## CoNi2WO6 (R3), at 2 GPa
DFT (PBE) results
a-axis lattice constant: 5.036 Å
c: 14.11 Å
density: 7.333 g/cc
mean NN distance: 1.953 Å
shortest W nearest-neighbour distance: 1.896 Å
longest W bond length in the first coordination shell: 2.014 Å

## WRe₂ (Fmmm, #69)
DFT (PBEsol) results
formation energy: 0.20 eV/atom

## ordered In₀.₅Ga₀.₅Sb (P3m1, #156)
r2SCAN+rVV10 results
formation energy: -0.16 eV/atom

## HfZrW4 (F-43m), +3% biaxial strain in the (001) plane
DFT (PBE) results
density: 14.56 g/cc
mean NN distance: 2.835 Å
shortest W nearest-neighbour distance: 2.700 Å
longest W bond length in the first coordination shell: 2.783 Å
strain perpendicular to the (001) plane: -3.015 %

## TaNbSe5 (P1)
DFT (PBE) results
remark: doubtful: it includes the strain energy of another functional's geometry
formation energy: -0.49 eV/atom

## Hf2SSe3 (C2)
DFT (PBE) results
harmonic average of the effective mass of holes over crystal directions: 2.018 m₀

## TiN
DFT (PBEsol) results
remark: without LO-TO splitting
top zone-centre optical mode: 537 cm⁻¹

## ScHfCu₂ (P4/mmm, #123)
DFT (PBEsol) results
remark: without LO-TO splitting
top zone-centre optical mode: 220 cm⁻¹

## Zr₄Co₄Sb₃As (P4̄3m, #215)
DFT (PBEsol) results
average electron effective mass: 1.85 m₀

## ZrTiN2 (P-6m2), +1.5% biaxial strain in the (0001) plane
DFT (LDA) results
remark: without LO-TO splitting
top zone-centre optical mode: 694 cm⁻¹

## rhombohedral BiFeO₃ (R3c, #161)
WC results
cell volume per atom: 12.1 Å3/atom
lab value: volume 12.48 Å³/atom (diffraction)

## Ag₂Cu₂SeTe (P4mm, #99)
DFT (r2SCAN) results
cell volume per atom: 18.9 Å3/atom